crystal	symmetry	system	theory	remark	volume per atom [A^3/atom]	experiment
ZrMoN₂	P-3m1, No. 164	-	PET-OMAD-S (machine-learned potential)	-	10.8	-
Ti2SeS	Imm2	-	GFN1-xTB (tight binding)	-	16.8	-
LaAuSb₂	P4/nmm, No. 129	-	DFT (PBEsol)	-	25.3	volume = 25.66 Å³/atom (diffraction)
CuInO2	P4mm	at 4 GPa	DFT (PBE)	-	12.0	CuInO2 (R-3m) at ambient pressure: volume = 13.60 Å³/atom (diffraction)
ordered NaTa₀.₅Nb₀.₅O₃	R3, No. 146	+1% equibiaxial strain in (0001)	SevenNet-l3i5 (machine-learned potential)	-	13.6	-
In₄YSc₃N₈	P3m1, No. 156	-1% equibiaxial strain in (11-20)	SevenNet-0 (machine-learned potential)	-	15.6	-
TaPV2O10	Pm	-	CHGNet 0.3.0 (machine-learned potential)	doubtful: it relaxed to a cell whose proportions differ from the given one's by over 8%	12.9	-
ordered Sc₀.₅In₀.₅N	C2/m, No. 12	+1% equibiaxial strain in (001)	DFT (PBEsol)	-	12.1	-
ordered Pd₂Ge₀.₅Si₀.₅	P-6m2, No. 187	-	PET-MAD-S 1.6 (machine-learned potential)	-	14.5	-
calcium titanium oxide (CaTiO₃)	Amm2, No. 38	-	MACE-MPA-0 (machine-learned potential)	-	12.0	CaTiO3 (Pnma): volume = 11.17 Å³/atom (diffraction)
Ca₂MnSn₂O₇	P-42₁m, No. 113	-	PBE+U	-	17.5	-
GaIn₂As₃	Cmcm, No. 63	P = 2 GPa	DFT (PBEsol)	-	24.5	-
W₂Ni	Fm-3m, No. 225	-	r2SCAN meta-GGA	-	15.8	-
Ru₃Rh	P-6m2, No. 187	-0.5% equibiaxial strain in (0001)	DFT (PBE)	-	13.7	-
TaPtSe₄	P2/m, No. 10	-	r2SCAN+D3(BJ)	-	22.7	-
ordered Si₀.₅Ge₀.₅	P3m1, No. 156	-0.75% uniaxial deformation along [0001]	PW91	-	22.0	-